DFT results

DFT (r2SCAN) run on orthorhombic Cs2 Rb1 S2 Se2 Ta1 in Ccc2, #37 finished: mean atomic volume = 38 Å³/atom
DFT (PBEsol) run on cubic Ba2 O7 Ru2 in Fd-3m, #227 finished: mean atomic volume = 14 Å³/atom
DFT (PBEsol) run on monoclinic S6 Se2 Sn3 Ti1 in C2, #5 finished: mean atomic volume = 23 Å³/atom
MACE-MPA-0 (machine-learned potential) run on cubic Co4 Cu1 Ti1 in F-43m, #216 finished: mean atomic volume = 12 Å³/atom
SG4 run on CsRbLi4As2 in Pmm2 finished: mean atomic volume = 25 Å³/atom
PET-OMAD-S (machine-learned potential) run on tetragonal Al1 Au1 Cu1 In1 Te4 in I-4, #82, (110) in-plane biaxial strain of -0.8% finished: mean atomic volume = 29 Å³/atom
rev-vdW-DF2 run on VSe2 in R3m, at 0.5 GPa finished: mean atomic volume = 20 Å³/atom
r2SCAN+D3(BJ) run on monoclinic C6H4BrNO in P21, #4, under 3 GPa pressure finished: mean atomic volume = 10 Å³/atom; vs experimental value: C6H4BrNO (P21) at ambient pressure: volume 11.84 Å³/atom (100 K, diffraction)